Calculated properties

crystal; symmetry; case; theory; remark; result; measured
Hf5Zr2C7; I4/mmm; -; PET-OMAD-S (machine-learned potential); -; formation energy -0.99 eV per atom; -
PbHfCO; No. 156; -; rev-vdW-DF2; -; "density 9.257 g/cm³; mean distance to the nearest neighbour 2.160 Å; shortest distance from O to its first shell of neighbours 1.998 Å; longest distance from O to its first shell of neighbours 1.998 Å"; -
TaWMoRu; No. 216; ε_biax = +3% in the (001) plane; MACE-MPA-0 (machine-learned potential); -; "energy relative to the unstrained cell 34.49 meV/atom; mean in-plane stress, positive in tension 11.44 GPa"; -
Mg3MnTe4; No. 115; ε_biax = +1.5% in the (001) plane; PBE; -; strain normal to the (001) plane -2.022 %; -
Cr4AlGeC2; P-6m2; -; PBEsol; -; density of states within about 0.2 eV of the Fermi level 0.895 states/eV per atom; -
CoRuGeSi; No. 99; -; WC; -; "density of states within about 0.2 eV of the Fermi level 0.719 states/eV per atom; mean Fermi velocity 2.355 10⁵ m/s"; -
BaCaYPO6; No. 216; -; PBE; -; "lowest optical phonon at the zone centre (negative if imaginary) -55.91 cm⁻¹; mean electronic relative permittivity 4.276"; -
MgCd2ZnS4; No. 156; P3m1 configuration, 30% heteroatomic pairs; PBE; doubtful: it includes the strain energy of another functional's geometry; formation energy -0.84 eV per atom; -
Ti2N2ClBr; -; 2D slab; PBE; -; calculated smallest direct gap 1.468 eV; -
CSi3; No. 12; -; PBE; -; "density 2.548 g/cm³; mean distance to the nearest neighbour 2.018 Å; lattice constant a 13.04 Å; lattice constant b 3.655 Å; lattice constant c 5.871 Å; β of the conventional cell 116.2 °"; -
CaMnOS; No. 47; -; PBE; -; net magnetic moment 0.97 μB per atom; -
Ag2CuAl9; P4/mmm; +2.4% biaxial strain in the (001) plane; r2SCAN; -; "lattice constant a 4.081 Å; lattice constant c 11.76 Å; density 4.429 g/cm³; mean distance to the nearest neighbour 2.809 Å; shortest distance from Ag to its first shell of neighbours 2.869 Å; longest distance from Ag to its first shell of neighbours 2.885 Å"; -
TaNbCo6; No. 123; -; LDA; -; volume 11.3 Å³ per atom; -
Al5C3N; No. 194; ε_[0001] = +1%, uniaxial; PBE0@PBE; -; calculated band gap 3.03 eV; unstrained Al5C3N (alloy, P63/mmc): band gap = 2.2 eV
graphite (C); P63/mmc; +0.5% biaxial strain in the (0001) plane; rev-vdW-DF2; -; "lattice constant a 2.478 Å; lattice constant c 6.646 Å; density 2.258 g/cm³; mean distance to the nearest neighbour 1.431 Å; shortest distance from C to its first shell of neighbours 1.431 Å; longest distance from C to its first shell of neighbours 1.431 Å"; "unstrained C (graphite, P63/mmc): a = 2.46, c = 6.67 Å; unstrained C (hexagonal, P63/mmc): density = 2.26 g/cm³ (293 K)"
Zr2SSe2Te; No. 156; ε_[1-100] = -2%, uniaxial; r2SCAN+rVV10; -; calculated band gap 0.00 eV; -
PtGeSb2Te5; No. 156; ε_biax = +0.75% in the (0001) plane; LDA; -; density of states within about 0.2 eV of the Fermi level 0.677 states/eV per atom; -
CrPtSe4; No. 10; -; rev-vdW-DF2; -; net magnetic moment 0.42 μB per atom; -
γ-GaSe; -; -; PET-OMAD-S+D3(BJ) (machine-learned potential); -; formation energy -0.52 eV per atom; GaSe (phase not stated): formation enthalpy = -145 kJ/mol (single crystal, 298.15 K, combustion and synthesis calorimetry)
monoclinic MnSb2S4; C2/m; +0.75% biaxial strain in the (001) plane; r2SCAN+rVV10; -; net magnetic moment 0.71 μB per atom; -
VW2MoSi8; No. 123; -; LDA; -; "lattice constant a 3.162 Å; lattice constant c 15.53 Å; density 7.902 g/cm³; mean distance to the nearest neighbour 2.547 Å"; -
HfZrO4; No. 4; -; PBEsol; -; "shortest distance from Hf to its first shell of neighbours 2.033 Å; longest distance from Hf to its first shell of neighbours 2.227 Å"; -
YLuO3; No. 156; +3.6% equibiaxial strain in (0001), other strain components zero; PBE; -; "mean distance to the nearest neighbour 2.297 Å; shortest distance from O to its first shell of neighbours 2.209 Å; longest distance from O to its first shell of neighbours 2.656 Å"; -
wurtzite AlP; No. 186; -; r2SCAN; -; "transverse speed of sound in a polycrystal 4.623 km/s; elastic Debye temperature 558.5 K"; AlP (F-43m): Debye temperature = 687 K (300 K)